PBEsol+D3(BJ) gives fcc aluminium (under biaxial strain of +2% in the (001) plane, other dimensions fixed) a calculated energy gap of 0.00 eV. Experiment gives unstrained Al (Fm-3m) a band gap of 0 eV (a metal, no gap).
GW (G0W0@PBE) gives delafossite copper aluminum dioxide (R-3m) a calculated energy gap of 3.16 eV.
HSE06@PBE gives In2GaAlS6 (Cm) (+3% biaxial strain in the (010) plane, other dimensions held) a calculated energy gap of 1.91 eV.
MS2 gives cubic potassium chlorostannate (Fm-3m) a calculated energy gap of 2.97 eV.
HSE06@PBE gives zinc-blende indium monophosphide (F-43m) (under biaxial strain of -1% in the (001) plane) a calculated energy gap of 1.10 eV. As measured, unstrained InP (zincblende, F-43m) has a band gap of 1.34 eV (300 K, direct).
HSE06@PBE predicts that K4ZnP2 (R-3m) has a calculated energy gap of 1.68 eV.
PBE+D3 gives cadmium monoantimonide (CdSb) (Pbca) (under biaxial strain of +0.75% in the (001) plane) (remark: doubtful: the gap is so narrow that the bands may be crossed or inverted) a calculated energy gap of 0.11 eV. In experiments on unstrained CdSb (Pbca), the band gap is 0.45 eV (300 K, quoted from Ermanis and Miller).
rVV10 predicts that ordered Sn0.5Ge0.5O2 (P-3m1) (under biaxial strain of -1% in the (0001) plane) (remark: doubtful) has a calculated energy gap of 1.49 eV.
r²SCAN gives ordered CuS0.5Se0.5 (P-6m2) a calculated energy gap of 0.00 eV.
GGA-PBE gives rock-salt strontium monosulfide (Fm-3m) a calculated energy gap of 2.52 eV. Experiment gives it a band gap of 4.32 eV (an indirect gap, at an unstated temperature).
GGA-PBEsol predicts that CoMn2NiP2 (Pmn2_1) (under biaxial strain of +4.5% in the (001) plane, other dimensions fixed) has a calculated energy gap of 0.00 eV.
GGA-PBE gives ordered ZnS0.5Te0.5 (P3m1) (under uniaxial strain of -2.25% in the [1-100] direction) a calculated energy gap of 0.17 eV. In experiments on unstrained ZnS0.5Te0.5 (alloy), the band gap is 2.36 eV.
LDA predicts that MoS2Se2Ta (P-6m2) (shear strain of +1.5% between the [11-20] and [1-100] directions) has a calculated energy gap of 0.00 eV.
HSE06@PBE gives ordered In0.75Al0.25N (Pm) (under biaxial strain of -3% in the (001) plane) a calculated energy gap of 1.40 eV.
GLLB-SC gives ordered Mg0.5Cd0.5S0.5Te0.5 (R3m) a calculated energy gap of 2.02 eV.
HSE06@PBE predicts that rutile germanium(IV) oxide (under uniaxial strain of -0.8% in the [100] direction) has a calculated energy gap of 2.99 eV. Experimentally, unstrained GeO2 (rutile, P42/mnm) has a band gap of 4.68 eV.